Calculated properties

PBE run on A-type lanthanum sesquioxide, -3% isotropic strain within the (0001) plane finished: average high-frequency dielectric constant = 4.769; vs experiment: unstrained La2O3 (P-3m1): electronic permittivity = 4 (from refractive index squared)
PBE run on tetragonal Sr2ScNbO6 (space group P4/mmm, #123) (remark: doubtful) finished: average high-frequency dielectric constant = 5.125
PBEsol run on Hf2Si3C5 (space group P3m1), +1% biaxial strain in the (11-20) plane (remark: doubtful) finished: average high-frequency dielectric constant = 11.01, mean long-wavelength refractive index = 3.318
PBEsol run on CdZnS2 (space group P3m1), +2% uniaxial strain along [0001] (remark: doubtful) finished: average high-frequency dielectric constant = 6.247, mean long-wavelength refractive index = 2.499
PBEsol run on cubic strontium titanium trioxide (space group Pm-3m, #221) finished: average high-frequency dielectric constant = 6.378, mean long-wavelength refractive index = 2.526, n_e − n_o = 0.000; vs experiment: electronic permittivity = 5.1 (cubic perovskite, single crystal, ellipsometry), refractive index = 2.41 (visible light); SrTiO3 (phase not stated): size of the birefringence = 0.0024 (single crystal, fully 18O-substituted, approximate low-temperature maximum, under 1.40 kV/cm along [110], rotating analyzer)
PBE run on tetragonal K3Ta2NbO9 (space group P4/mmm, #123) finished: average high-frequency dielectric constant = 5.822, frequency of the lowest Γ-point optical mode (negative values denote imaginary frequencies) = -204.4 cm⁻¹
PBEsol run on cubic gallium mononitride finished: average high-frequency dielectric constant = 5.966, mean long-wavelength refractive index = 2.442, n_e − n_o = 0.000; vs experiment: electronic permittivity = 5.35 (zinc blende, single crystal, 300 K), refractive index = 2.25 (zincblende, at 1550 nm)
PBEsol run on rhombohedral calcium carbodiimide (space group R-3m, #166), +2.4% uniaxial strain parallel to [11-20] finished: average high-frequency dielectric constant = 3.362, mean long-wavelength refractive index = 1.834
LDA run on BaS (space group F-43m) finished: average high-frequency dielectric constant = 3.900, mean long-wavelength refractive index = 1.975, n_e − n_o = 0.000; vs experiment: BaS (B1, rock salt, Fm-3m): refractive index = 2.155 (at 589 nm); BaS (rock-salt, Fm-3m): electronic permittivity = 4.64
PBE run on CsCl-type thallium monoiodide finished: average high-frequency dielectric constant = 6.640; vs experiment: TlI (Cmcm): electronic permittivity = 7.7 (square of refractive index, labelled sodium D line)
PBE run on rhombohedral cesium tribromogermanate, under biaxial strain of +2% in the (0001) plane, other dimensions fixed (remark: doubtful) finished: average high-frequency dielectric constant = 3.821, mean long-wavelength refractive index = 1.955
PBE run on Cd2SSe (space group P3m1), +3% uniaxial strain along [0001] (remark: doubtful) finished: average high-frequency dielectric constant = 7.476